Relaxed structures from a DFT study of interstitial P in BaTiO3 (R3m)

They can include metastable forms and reference structures, such as a clean host or a free molecule. Learned potentials proposed many of the starting structures, and made any amorphous part.

A periodic cell (Ba26O78PTi26, charge +3), relaxed in r2SCAN with forces of up to 0.10 eV/Å left:
131
Lattice="-2.8399 11.4772 -4.6628 -8.5196 -1.6396 -9.3255 -5.6797 6.5584 9.3255" pbc="T T T"
O -9.959 4.097 -11.589
O -9.948 9.015 -11.549
Ti -11.365 9.827 -10.579
Ba -8.506 -1.617 -9.312
Ba -8.57 8.22 -9.326
O -8.551 3.227 -9.215
O -9.997 5.733 -9.216
O -11.352 8.172 -9.221
O -7.102 10.626 -9.2
O -12.785 10.668 -9.224
O -9.89 10.664 -9.212
O -14.16 13.117 -9.232
Ti -8.515 1.617 -8.246
Ti -11.384 6.559 -8.246
Ti -8.505 11.397 -8.186
Ti -6.663 5.996 -7.66
Ba -11.389 9.848 -6.983
O -8.51 -0.042 -6.891
O -9.995 2.441 -6.879
O -7.094 2.449 -6.865
O -11.405 4.892 -6.881
O -12.816 7.405 -6.894
O -9.938 7.398 -6.86
O -8.545 9.828 -6.881
Ba -5.677 9.893 -6.939
O -12.736 12.315 -6.882
O -9.951 12.312 -6.889
Ba -8.878 4.707 -6.842
O -5.681 4.799 -6.787
O -7.201 7.453 -6.793
Ti -11.392 3.245 -5.864
Ti -11.335 13.122 -5.909
Ti -5.693 3.081 -5.789
Ti -8.696 8.264 -5.77
Ba -14.182 11.477 -4.663
Ba -8.53 1.603 -4.626
O -5.673 1.605 -4.558
O -8.54 6.539 -4.558
Ba -11.395 6.558 -4.623
Ba -5.658 6.571 -4.552
O -12.742 9.046 -4.556
O -4.281 9.001 -4.624
O -5.668 11.438 -4.571
Ba -8.514 11.502 -4.648
O -15.606 13.944 -4.589
O -9.917 13.954 -4.555
O -9.929 4.114 -4.54
O -7.143 4.102 -4.549
O -4.242 4.097 -4.546
O -9.947 9.036 -4.546
O -7.081 9.041 -4.545
O -11.35 11.448 -4.535
O -12.804 13.951 -4.533
Ti -8.494 4.931 -3.551
Ti -2.847 4.922 -3.596
Ti -5.664 9.824 -3.598
Ti -11.43 9.871 -3.525
Ti -14.121 14.796 -3.517
Ba -11.299 3.313 -2.315
Ba -5.673 3.275 -2.308
Ba -14.212 8.19 -2.322
Ba -8.513 8.21 -2.301
Ba -2.849 8.205 -2.326
Ba -11.349 13.117 -2.345
O -8.467 13.117 -2.264
Ba -5.645 13.113 -2.348
O -4.227 0.821 -2.232
O -2.833 3.245 -2.239
O -8.511 3.259 -2.214
O -12.747 5.772 -2.224
O -9.958 5.768 -2.214
O -7.077 5.764 -2.246
O -4.287 5.765 -2.242
O -11.348 8.194 -2.222
O -5.671 8.175 -2.239
O -12.81 10.648 -2.246
O -9.9 10.723 -2.176
O -7.091 10.678 -2.243
O -4.22 10.659 -2.244
O -14.226 13.068 -2.239
O -12.735 15.562 -2.2
Ti -14.273 11.453 -1.282
Ti -8.43 11.496 -1.293
Ti -2.839 1.656 -1.24
Ti -11.35 6.574 -1.246
Ti -5.666 6.559 -1.235
Ba -8.245 14.914 -0.081
Ba -8.498 4.937 -0.008
Ba -2.864 4.902 -0.007
Ba -11.35 9.784 0.002
Ba -5.668 9.841 0.003
O -12.939 12.2 0.032
O -4.274 2.48 0.076
O -1.391 2.452 0.094
O -11.344 4.878 0.127
O -5.675 4.906 0.079
O -12.788 7.396 0.106
O -9.916 7.411 0.109
O -7.133 7.421 0.097
O -4.255 7.404 0.093
O -8.535 9.863 0.123
O -7.035 12.328 0.093
O -9.761 12.564 0.063
O -11.047 14.779 0.061
P -10.562 13.58 0.901
Ti -5.675 3.282 1.071
Ti -8.516 8.229 1.075
Ti -5.656 13.086 1.108
O -9.772 14.039 2.148
Ba -11.36 6.528 2.343
Ba -5.664 6.59 2.32
O -4.218 4.134 2.394
O -7.096 4.154 2.398
O -8.514 6.548 2.423
O -7.082 9.044 2.435
Ba -8.478 11.45 2.382
O -5.684 11.472 2.423
O -7.077 13.981 2.438
O -8.475 16.401 2.438
O -9.977 9.01 2.456
Ti -8.448 4.998 3.382
Ti -5.686 9.828 3.421
Ti -8.325 14.871 3.513
O -7.056 5.781 4.744
Ba -8.505 8.2 4.695
O -8.548 13.098 4.701
O -4.263 5.789 4.765
O -5.676 8.198 4.764
O -7.124 10.683 4.75
Ti -5.685 6.592 5.773
O -7.111 7.384 7.085

A periodic cell (Ba26O78PTi26, charge +3), relaxed in r2SCAN with forces of up to 0.10 eV/Å left:
131
Lattice="-2.8399 11.4772 -4.6628 -8.5196 -1.6396 -9.3255 -5.6797 6.5584 9.3255" pbc="T T T"
O -9.808 8.962 -11.669
Ti -11.355 9.837 -11.63
O -9.921 4.127 -11.546
P -11.36 9.846 -9.418
Ba -8.466 8.184 -9.303
O -8.543 3.308 -9.234
O -9.981 5.843 -9.2
O -7.193 10.663 -9.219
O -14.156 13.083 -9.236
O -12.635 10.583 -8.957
O -10.087 10.584 -8.959
O -11.357 8.376 -8.948
Ti -8.438 1.734 -8.259
Ti -11.344 6.422 -8.058
Ti -8.396 11.565 -8.063
O -8.559 0.138 -7.028
Ba -8.499 4.938 -6.964
Ba -5.692 9.85 -7.02
O -9.981 2.51 -6.904
O -7.102 2.479 -6.938
O -11.357 4.943 -6.91
O -5.682 4.888 -6.882
O -7.114 7.401 -6.896
O -12.764 12.327 -6.855
O -12.815 7.413 -6.838
O -9.915 7.392 -6.839
O -8.515 9.815 -6.845
O -9.957 12.318 -6.846
Ba -11.353 9.848 -6.553
Ti -11.346 3.202 -5.851
Ti -5.668 3.311 -5.881
Ti -8.5 8.197 -5.892
Ti -11.359 13.144 -5.889
O -5.74 1.568 -4.554
Ba -8.506 1.701 -4.625
O -9.911 4.122 -4.563
O -7.119 4.105 -4.569
O -4.262 4.109 -4.566
O -8.499 6.527 -4.552
Ba -11.348 6.568 -4.605
Ba -5.685 6.553 -4.649
O -7.085 9.002 -4.579
O -4.249 9.026 -4.632
O -5.688 11.429 -4.607
Ba -14.198 11.478 -4.603
Ba -8.53 11.502 -4.609
O -15.578 13.955 -4.613
O -12.756 13.958 -4.58
O -12.758 9.042 -4.468
O -9.95 9.038 -4.468
O -11.354 11.468 -4.468
O -9.898 13.975 -4.549
Ti -14.165 14.745 -3.652
Ti -8.51 4.936 -3.571
Ti -2.843 4.923 -3.568
Ti -5.753 9.85 -3.621
Ti -11.35 9.839 -3.44
O -4.362 10.57 -2.354
O -4.292 0.828 -2.266
Ba -11.349 3.305 -2.341
Ba -5.685 3.309 -2.305
O -12.726 5.789 -2.293
Ba -2.834 8.126 -2.3
Ba -14.192 8.228 -2.336
Ba -8.507 8.199 -2.31
O -7.122 10.664 -2.255
Ba -11.344 13.132 -2.308
Ba -5.745 13.151 -2.313
O -12.724 15.603 -2.251
O -8.517 3.258 -2.231
O -2.868 3.269 -2.236
O -7.062 5.749 -2.226
O -9.94 5.773 -2.234
O -4.271 5.764 -2.219
O -11.336 8.203 -2.184
O -5.675 8.156 -2.246
O -12.79 10.677 -2.177
O -9.909 10.682 -2.175
O -14.182 13.087 -2.245
O -8.499 13.088 -2.205
Ti -5.683 6.575 -1.258
Ti -2.78 1.745 -1.167
Ti -11.312 6.571 -1.233
Ti -14.183 11.502 -1.24
Ti -8.516 11.479 -1.221
O -1.436 2.465 0.024
Ba -8.507 4.938 0.002
Ba -2.84 4.935 0.018
Ba -5.717 9.809 0.024
Ba -11.327 9.863 0.041
Ba -8.542 14.763 0.014
O -4.259 2.463 0.095
O -11.357 4.91 0.055
O -5.652 4.904 0.114
O -12.816 7.415 0.067
O -9.921 7.395 0.115
O -7.118 7.399 0.107
O -4.203 7.477 0.124
O -8.501 9.819 0.116
O -12.753 12.325 0.109
O -9.941 12.322 0.123
O -6.989 12.306 0.116
O -11.355 14.738 0.098
Ti -5.696 3.306 1.092
Ti -8.506 8.204 1.1
Ti -11.353 13.128 1.086
Ti -5.809 13.173 1.292
Ba -5.686 6.559 2.328
O -7.097 4.118 2.418
O -4.217 4.12 2.446
O -8.518 6.546 2.436
Ba -11.282 6.604 2.36
O -9.979 9.034 2.448
O -7.082 9.046 2.428
Ba -8.535 11.469 2.36
O -9.905 13.941 2.432
O -7.084 13.926 2.397
O -8.514 16.335 2.375
O -5.692 11.48 2.475
Ti -8.513 4.917 3.393
Ti -5.695 9.832 3.435
Ti -8.619 14.787 3.482
O -7.088 5.761 4.728
O -4.281 5.759 4.729
Ba -8.521 8.216 4.677
O -5.697 8.188 4.734
O -7.146 10.676 4.782
O -8.518 13.103 4.762
Ti -5.689 6.572 5.657
O -7.161 7.408 7.031
Ba -5.668 6.59 8.923

A periodic cell (Ba12O36PTi12, charge +1), relaxed in r2SCAN with forces of up to 0.20 eV/Å left:
61
Lattice="-5.6797 6.5584 -4.6628 2.8399 8.198 4.6628 5.6797 6.5584 -4.6628" pbc="T T T"
O 1.487 12.299 -6.995
O -2.802 9.823 -6.859
O 2.797 9.788 -6.929
O 0.03 14.776 -6.851
O -1.405 12.38 -6.844
Ba -0.076 10.194 -6.611
Ti 2.742 8.234 -5.752
Ti -0.13 13.284 -5.766
Ti -2.991 8.301 -5.714
O 2.346 16.371 -5.127
Ba -0.023 6.574 -4.631
Ba 5.639 6.616 -4.57
O -4.238 8.985 -4.597
O 1.438 8.97 -4.567
O 4.292 8.995 -4.554
Ba 2.804 11.285 -4.646
O 1.419 13.728 -4.616
O 4.298 13.757 -4.621
O -1.379 13.96 -4.57
O 1.466 18.866 -4.585
O 2.89 6.498 -4.491
O -1.404 9.009 -4.536
O -0.012 11.445 -4.397
P 2.96 16.317 -3.668
Ti -2.95 4.923 -3.484
Ti 2.743 4.957 -3.464
Ti 2.845 14.119 -3.546
Ti -0.134 9.879 -3.358
Ti 5.602 9.965 -3.399
O 1.782 15.714 -2.657
Ba -2.858 8.134 -2.358
O -1.386 5.703 -2.286
Ba 2.79 8.195 -2.284
O 4.257 10.637 -2.265
O -2.822 13.136 -2.263
Ba -0.06 3.26 -2.245
O 1.43 5.713 -2.249
O -0.011 8.128 -2.201
O -1.411 10.625 -2.199
O 1.422 10.598 -2.171
Ba -0.056 13.111 -2.245
Ba 5.689 13.098 -2.226
O -1.313 15.587 -2.232
O 2.842 12.976 -2.104
O 4.429 15.413 -2.053
Ti -0.053 6.479 -1.225
Ti -2.912 11.629 -1.111
Ti 2.7 11.389 -1.033
O -0.033 4.869 0.016
O -1.415 12.334 0.026
O 0.079 14.723 0.013
Ba 2.787 4.956 0.081
O 1.469 7.378 0.124
Ba 0.055 9.763 0.084
O 2.833 9.811 0.106
Ba 5.517 9.896 0.083
O 1.423 12.219 0.084
O 4.288 12.296 0.151
Ti 2.728 8.194 1.249
O 1.36 4.225 2.231
O 1.505 8.995 2.407

A periodic cell (Ba12O36PTi12, charge +1), relaxed in r2SCAN with forces of up to 0.30 eV/Å left:
61
Lattice="-5.6797 6.5584 -4.6628 2.8399 8.198 4.6628 5.6797 6.5584 -4.6628" pbc="T T T"
O 1.382 12.27 -7.096
Ba 0.007 9.858 -6.998
O -2.806 9.793 -6.924
O 2.807 9.796 -6.937
O -1.437 12.29 -6.916
O 0.046 14.646 -6.938
Ti -2.689 8.252 -5.827
Ti 2.874 8.309 -5.775
Ti -0.13 13.149 -5.766
Ba 2.579 11.699 -4.9
O 4.288 8.811 -4.789
O -4.182 8.912 -4.77
Ba 2.823 21.253 -4.673
Ba 0.026 6.605 -4.617
O -1.421 8.991 -4.626
O 1.422 9.065 -4.578
Ba -2.822 11.502 -4.631
O -0.065 11.451 -4.607
O 1.329 13.935 -4.647
O 4.213 13.919 -4.601
O 2.847 16.355 -4.582
O 2.79 6.515 -4.55
Ba 0.059 16.363 -4.53
Ti -2.856 5.04 -3.488
Ti 0.077 9.934 -3.469
Ti 2.908 14.821 -3.471
Ti 6.17 9.522 -3.368
P 4.227 10.549 -3.114
O -1.464 5.724 -2.297
Ba 2.795 8.093 -2.292
Ba -2.711 8.166 -2.251
O 0.011 8.18 -2.257
O -4.129 10.528 -2.272
O -1.417 10.638 -2.282
O 1.328 10.682 -2.256
O -2.851 13.038 -2.271
Ba -0.025 13.177 -2.317
Ba 5.75 13.278 -2.267
O 4.203 15.538 -2.301
O 1.43 15.557 -2.271
Ba -0.017 3.307 -2.243
O 2.776 13.095 -2.237
O 1.329 5.712 -2.102
O 4.506 11.116 -1.671
Ti 0.035 6.694 -1.174
Ti -2.729 11.517 -1.168
Ti 2.698 11.641 -1.077
O 4.224 7.354 -0.009
O 2.797 9.799 0.029
O -1.433 12.257 0.001
O 7.034 12.284 0.047
O 0.018 14.715 0.028
O 1.334 7.312 0.054
Ba -0.003 9.872 0.067
O 1.384 12.298 0.074
O 4.144 12.416 0.28
O -0.359 4.698 0.495
Ti 5.667 13.085 1.116
Ti 2.833 8.345 1.21
O 1.417 9.001 2.31
O 4.217 8.968 2.301

A periodic cell (Ba12O36PTi12, charge +5), relaxed in r2SCAN with forces of up to 0.11 eV/Å left:
61
Lattice="-5.6797 6.5584 -4.6628 2.8399 8.198 4.6628 5.6797 6.5584 -4.6628" pbc="T T T"
O -1.409 12.239 -6.984
O -2.838 9.742 -6.92
O 2.85 9.84 -6.923
O 1.424 12.276 -6.935
O -0.006 14.687 -6.854
Ti 2.829 8.312 -5.909
Ti 0.071 13.116 -5.86
Ti -2.836 8.233 -5.828
Ba 0.019 6.586 -4.679
O 2.846 6.472 -4.592
O -1.401 8.995 -4.596
O 1.413 9.026 -4.626
O 4.261 9.057 -4.557
O -0.011 11.414 -4.601
Ba 2.852 11.515 -4.631
O 1.44 13.843 -4.58
O -1.473 13.857 -4.558
O 2.772 16.332 -4.578
O -2.84 6.503 -4.548
O -4.252 9.035 -4.539
Ba -0.021 15.912 -4.297
Ti 5.68 9.821 -3.666
Ti 0.006 9.823 -3.645
Ti 2.834 14.819 -3.504
Ti -2.821 5.053 -3.431
Ti 2.839 5.111 -3.354
Ba 5.689 13.547 -2.617
O -1.417 5.746 -2.289
O 1.415 5.696 -2.333
Ba -2.854 8.231 -2.288
O 0.015 8.16 -2.29
Ba 2.856 8.239 -2.301
O -1.5 10.649 -2.275
O 1.499 10.653 -2.275
Ba -0.009 13.078 -2.284
O 4.266 15.644 -2.311
Ba 2.822 18.023 -2.325
O 2.918 13.056 -2.248
O -1.402 15.535 -2.182
O 1.437 15.503 -2.23
O 4.547 10.792 -2.021
O 6.819 10.789 -2.019
Ti -0.056 6.67 -1.234
Ti 2.658 11.548 -1.174
Ti -2.656 11.553 -1.175
P 5.684 11.453 -1.091
O 4.548 12.103 -0.159
O 6.818 12.096 -0.154
Ba -0.014 0.025 -0.012
Ba 2.837 4.95 0.028
O -1.416 7.412 -0.027
O 1.443 7.428 -0.012
Ba 0.001 9.904 -0.025
O 0.012 4.88 0.117
O 2.904 9.794 0.081
O -1.485 12.29 0.058
O 1.48 12.294 0.052
Ti 2.824 8.22 1.095
Ba 2.857 11.47 2.326
O 2.765 6.501 2.426
O 1.406 9.102 2.382

A periodic cell (Ba26O78PTi26, charge -1), relaxed in r2SCAN with forces of up to 0.11 eV/Å left:
131
Lattice="-2.8399 11.4772 -4.6628 -8.5196 -1.6396 -9.3255 -5.6797 6.5584 9.3255" pbc="T T T"
Ba -11.314 9.839 -13.931
O -9.884 4.13 -11.556
O -9.9 8.962 -11.504
Ti -11.282 9.849 -10.529
O -8.319 3.283 -9.373
Ba -8.485 8.215 -9.266
O -9.941 5.747 -9.175
O -11.326 8.168 -9.166
O -9.862 10.641 -9.177
O -12.772 10.702 -9.208
O -7.082 10.688 -9.175
O -14.221 13.144 -9.132
Ti -8.254 1.665 -8.29
Ti -11.335 6.576 -8.186
Ti -8.432 11.493 -8.134
P -10.047 2.298 -7.09
O -7.051 2.444 -6.966
Ba -8.418 5.077 -7.009
O -8.344 -0.138 -6.914
O -5.665 4.901 -6.853
O -12.795 7.437 -6.858
O -9.881 7.435 -6.854
O -7.077 7.44 -6.859
Ba -11.325 9.878 -6.946
Ba -5.654 9.872 -6.919
O -12.748 12.309 -6.862
O -11.41 4.975 -6.794
O -8.476 9.851 -6.845
O -9.918 12.322 -6.838
O -9.558 3.202 -5.862
Ti -5.647 3.313 -5.836
Ti -8.501 8.236 -5.831
Ti -11.281 13.185 -5.786
Ti -11.448 3.487 -5.638
Ba -5.679 6.564 -4.611
Ba -11.359 6.687 -4.6
Ba -14.162 11.511 -4.62
Ba -8.48 11.53 -4.607
O -9.928 13.949 -4.553
Ba -8.384 1.531 -4.469
O -5.655 1.629 -4.53
O -7.167 4.124 -4.537
O -4.252 4.126 -4.54
O -8.493 6.599 -4.525
O -4.261 9.023 -4.516
O -12.741 9.081 -4.533
O -9.919 9.081 -4.542
O -7.046 9.052 -4.523
O -11.313 11.476 -4.534
O -5.647 11.452 -4.519
O -15.587 13.945 -4.507
O -12.77 13.944 -4.512
O -10.164 4.448 -4.139
Ti -8.553 4.977 -3.484
Ti -2.819 4.954 -3.545
Ti -5.639 9.823 -3.525
Ti -11.334 9.896 -3.524
Ti -14.174 14.763 -3.481
Ba -5.665 3.301 -2.265
Ba -14.16 8.228 -2.32
Ba -8.496 8.24 -2.277
Ba -2.8 8.212 -2.274
O -12.732 10.721 -2.265
Ba -11.315 13.157 -2.286
O -4.214 0.848 -2.205
Ba -11.347 3.282 -2.175
O -8.496 3.275 -2.181
O -2.825 3.273 -2.212
O -12.694 5.755 -2.226
O -7.048 5.79 -2.185
O -4.281 5.788 -2.234
O -11.314 8.207 -2.213
O -5.66 8.203 -2.196
O -7.121 10.648 -2.175
O -9.894 10.698 -2.19
O -4.197 10.651 -2.193
Ba -5.733 12.936 -2.246
O -14.15 13.101 -2.194
O -8.498 13.093 -2.192
O -12.736 15.607 -2.172
O -9.822 5.855 -2.056
Ti -11.317 6.579 -1.214
Ti -5.684 6.591 -1.202
Ti -14.129 11.456 -1.208
Ti -8.49 11.499 -1.176
Ti -2.761 1.722 -1.127
Ba -2.87 5.021 -0.084
O -1.331 2.453 0.031
O -12.644 7.311 0.035
Ba -11.264 9.885 0.032
O -4.214 2.506 0.148
Ba -8.483 4.931 0.08
O -5.665 4.921 0.114
O -7.086 7.425 0.14
O -4.215 7.418 0.137
Ba -5.641 9.87 0.055
O -9.924 12.336 0.146
O -7.054 12.33 0.139
O -12.694 12.352 0.109
O -11.316 14.764 0.148
Ba -8.499 14.771 0.071
O -11.317 4.877 0.16
O -9.872 7.449 0.19
O -8.487 9.849 0.157
Ti -8.487 8.226 1.141
Ti -11.311 13.172 1.135
Ti -5.618 13.183 1.147
Ti -5.565 3.372 1.218
Ba -11.288 6.553 2.402
Ba -5.68 6.609 2.382
Ba -8.488 11.51 2.375
O -7.14 4.128 2.467
O -4.427 4.16 2.472
O -8.487 6.565 2.486
O -9.945 9.069 2.497
O -7.06 9.065 2.481
O -5.666 11.476 2.469
O -9.907 13.958 2.471
O -7.119 13.962 2.488
O -8.516 16.38 2.493
Ti -8.478 4.948 3.479
Ti -5.661 9.888 3.451
Ti -8.495 14.775 3.474
Ba -8.507 8.232 4.73
O -7.082 5.779 4.813
O -4.353 5.755 4.827
O -5.673 8.193 4.81
O -7.119 10.695 4.795
O -8.511 13.099 4.794
Ti -5.719 6.623 5.839
O -7.08 7.399 7.118

A periodic cell (Ba26O78PTi26, charge +1), relaxed in r2SCAN with forces of up to 0.11 eV/Å left:
131
Lattice="-2.8399 11.4772 -4.6628 -8.5196 -1.6396 -9.3255 -5.6797 6.5584 9.3255" pbc="T T T"
O -10.038 9.207 -11.61
Ti -11.379 9.822 -10.554
Ti -8.533 4.847 -9.755
O -12.823 10.685 -9.256
O -8.519 3.119 -9.162
O -11.364 8.174 -9.228
Ba -8.524 8.276 -9.214
O -9.933 10.692 -9.209
O -7.135 10.679 -9.222
O -9.973 5.725 -9.035
Ti -8.54 11.499 -8.225
Ti -8.526 1.494 -8.145
Ti -11.461 6.608 -8.133
Ba -11.365 9.851 -6.982
Ba -5.707 9.863 -6.974
O -12.741 12.335 -6.969
O -8.57 0.038 -6.873
O -9.982 2.491 -6.881
O -7.079 2.463 -6.877
O -9.94 7.415 -6.871
O -7.118 7.405 -6.862
O -8.521 9.844 -6.889
O -9.96 12.327 -6.888
O -11.39 4.908 -6.85
O -5.67 4.887 -6.845
Ba -8.524 4.941 -6.728
Ti -11.371 3.283 -5.908
Ti -5.707 3.264 -5.901
Ti -11.367 13.108 -5.887
Ti -8.586 8.247 -5.842
Ba -14.26 11.363 -5.101
Ba -8.541 11.483 -4.657
Ba -2.867 11.471 -4.666
O -5.68 1.626 -4.551
Ba -8.526 1.652 -4.628
O -4.239 4.107 -4.558
Ba -11.363 6.569 -4.618
Ba -5.712 6.582 -4.632
O -12.762 9 -4.633
O -9.9 9.007 -4.595
O -7.075 9.045 -4.552
O -4.286 9.028 -4.579
O -11.396 11.474 -4.589
O -5.695 11.461 -4.579
O -15.624 13.948 -4.643
O -12.825 13.986 -4.591
O -9.924 4.108 -4.529
O -7.12 4.104 -4.527
O -8.519 6.517 -4.52
O -9.931 13.951 -4.55
Ti -14.202 14.815 -3.654
Ti -2.919 4.903 -3.623
Ti -5.719 9.872 -3.575
Ti -8.543 4.909 -3.488
Ti -11.442 9.864 -3.55
P -14.041 12.124 -2.5
Ba -11.37 3.285 -2.355
Ba -5.692 3.281 -2.308
O -11.3 8.085 -2.258
Ba -14.187 8.229 -2.314
Ba -8.532 8.196 -2.323
Ba -2.976 8.237 -2.325
Ba -11.265 13.119 -2.28
Ba -5.708 13.117 -2.345
O -4.227 0.885 -2.235
O -8.508 3.26 -2.211
O -2.785 3.339 -2.216
O -12.772 5.745 -2.235
O -9.937 5.703 -2.207
O -7.055 5.742 -2.209
O -4.223 5.758 -2.225
O -5.7 8.156 -2.221
O -12.57 10.372 -2.213
O -9.864 10.673 -2.249
O -7.104 10.67 -2.246
O -4.263 10.686 -2.234
O -15.286 11.039 -2.22
O -8.524 13.096 -2.237
O -12.767 15.596 -2.247
O -14.619 13.577 -2.133
Ti -2.831 1.669 -1.248
Ti -11.376 6.55 -1.238
Ti -5.695 6.56 -1.223
Ti -8.521 11.465 -1.248
Ba -8.515 4.921 0.024
Ba -11.298 9.798 0.037
Ba -5.706 9.834 -0.002
Ba -8.536 14.771 0.002
O -1.415 2.45 0.119
O -4.29 2.493 0.095
O -11.378 4.929 0.075
O -5.679 4.896 0.103
Ba -2.895 4.903 0.053
O -12.803 7.352 0.121
O -9.906 7.386 0.114
O -7.109 7.377 0.107
O -4.226 7.39 0.113
O -8.509 9.805 0.101
O -9.985 12.315 0.118
O -7.091 12.308 0.052
O -11.384 14.722 0.11
O -5.704 14.738 0.056
O -12.762 12.283 0.267
Ti -5.704 13.132 0.986
Ti -5.685 3.277 1.094
Ti -8.515 8.181 1.102
Ti -11.294 13.196 1.217
O -5.693 11.328 2.312
Ba -8.545 11.461 2.304
O -7.19 13.967 2.329
O -7.139 4.109 2.438
O -4.251 4.121 2.418
O -8.527 6.526 2.436
Ba -5.701 6.532 2.355
Ba -11.351 6.56 2.359
O -9.958 9.028 2.444
O -7.089 8.984 2.439
O -4.273 8.98 2.416
O -9.96 13.943 2.429
O -8.561 16.375 2.426
Ti -8.546 4.917 3.424
Ti -5.712 9.796 3.433
Ti -8.517 14.813 3.447
Ba -8.529 8.181 4.673
O -7.122 10.671 4.745
O -8.52 13.084 4.75
O -4.306 5.747 4.775
O -7.092 5.758 4.77
O -5.688 8.175 4.754
Ti -5.69 6.563 5.75
O -7.134 7.421 7.093

A periodic cell (Ba26O78PTi26, charge +5), relaxed in r2SCAN with forces of up to 0.15 eV/Å left:
131
Lattice="-2.8399 11.4772 -4.6628 -8.5196 -1.6396 -9.3255 -5.6797 6.5584 9.3255" pbc="T T T"
O -9.897 4.154 -11.558
O -9.916 8.983 -11.557
Ti -11.415 9.828 -10.531
O -8.504 3.245 -9.227
O -9.984 5.748 -9.224
Ba -8.673 8.108 -9.238
O -11.374 8.155 -9.208
O -12.811 10.63 -9.215
O -9.894 10.65 -9.195
O -14.187 13.079 -9.227
O -7.11 10.447 -9.069
Ti -8.535 1.641 -8.249
Ti -11.338 6.556 -8.224
Ti -8.689 11.489 -8.039
Ba -8.547 4.902 -6.975
Ba -11.404 9.796 -6.95
O -8.543 -0.071 -6.867
O -9.913 2.438 -6.894
O -7.065 2.47 -6.868
O -5.737 4.968 -6.895
O -12.816 7.414 -6.853
O -9.931 7.394 -6.881
O -7.149 7.419 -6.873
O -12.768 12.271 -6.874
O -9.943 12.26 -6.931
O -11.298 4.887 -6.85
O -8.558 9.83 -6.848
Ba -5.69 9.846 -6.729
Ti -11.294 3.188 -5.885
Ti -8.528 8.189 -5.872
Ti -5.759 3.195 -5.781
Ti -11.478 13.066 -5.821
Ba -8.549 1.605 -4.621
O -5.652 1.6 -4.597
O -9.91 4.086 -4.56
O -7.103 4.089 -4.578
O -4.231 4.119 -4.553
O -8.526 6.51 -4.564
Ba -11.326 6.577 -4.603
Ba -5.703 6.558 -4.604
Ba -14.225 11.451 -4.642
O -11.355 11.452 -4.574
Ba -8.524 11.459 -4.601
Ba -2.879 11.484 -4.603
O -15.654 13.933 -4.602
O -12.786 13.898 -4.555
O -9.878 13.918 -4.619
O -12.784 9.029 -4.546
O -9.983 9.015 -4.516
O -7.096 9.011 -4.514
O -4.307 8.997 -4.497
O -5.672 11.404 -4.507
Ti -8.55 4.919 -3.602
Ti -2.845 4.934 -3.595
Ti -11.356 9.84 -3.552
Ti -14.386 14.677 -3.589
Ti -5.701 9.819 -3.495
O -8.537 3.171 -2.265
Ba -11.388 3.251 -2.344
Ba -5.691 3.253 -2.332
O -9.989 5.734 -2.262
O -4.253 5.759 -2.265
Ba -14.203 8.235 -2.3
Ba -8.511 8.187 -2.295
Ba -2.884 8.177 -2.299
Ba -11.332 13.138 -2.295
Ba -5.685 13.09 -2.319
O -4.239 0.81 -2.231
O -2.828 3.244 -2.205
O -12.786 5.731 -2.204
O -7.08 5.732 -2.194
O -11.384 8.17 -2.208
O -4.231 10.634 -2.191
O -12.803 10.711 -2.229
O -9.939 10.679 -2.219
O -7.127 10.662 -2.2
O -8.513 13.086 -2.238
O -14.163 13.166 -2.234
O -5.743 8.133 -2.088
O -12.229 15.951 -1.938
Ti -14.186 11.493 -1.251
Ti -8.527 11.491 -1.251
Ti -2.88 1.664 -1.205
Ti -5.592 6.439 -1.233
Ti -11.265 6.676 -1.11
P -11.736 16.201 -0.476
Ba -8.655 4.711 -0.314
O -5.551 4.836 -0.017
Ba -2.792 4.907 0.012
Ba -11.395 9.867 0.013
Ba -8.524 14.768 -0.025
O -4.196 2.403 0.067
O -1.369 2.452 0.094
O -12.789 7.362 0.11
O -9.967 7.381 0.062
O -4.261 7.367 0.146
O -8.49 9.78 0.073
Ba -5.68 9.815 0.054
O -7.094 12.311 0.109
O -12.78 12.351 0.113
O -10.004 12.357 0.125
O -11.316 4.826 0.172
O -11.454 14.857 0.165
O -7.335 6.873 0.722
Ti -5.645 3.263 1.004
Ti -5.713 13.087 1.085
Ti -8.64 8.412 1.297
Ti -11.399 12.944 1.259
Ti -7.845 5.758 2.111
O -6.903 4.159 2.156
O -4.154 4.101 2.425
Ba -11.496 6.532 2.378
O -7.125 9.04 2.422
O -10.003 9.227 2.351
O -5.71 11.449 2.447
Ba -8.531 11.535 2.365
O -9.966 13.966 2.43
O -7.152 13.969 2.415
O -8.603 16.376 2.405
Ba -5.268 6.644 2.519
O -9.002 6.99 2.646
Ti -8.571 14.737 3.389
Ti -5.688 9.873 3.471
O -7.573 5.55 4.188
O -8.522 13.091 4.74
O -4.362 5.719 4.828
O -5.72 8.113 4.782
Ba -8.512 8.263 4.813
O -7.119 10.665 4.771
Ti -5.514 6.682 6.015
O -7.121 7.32 7.058
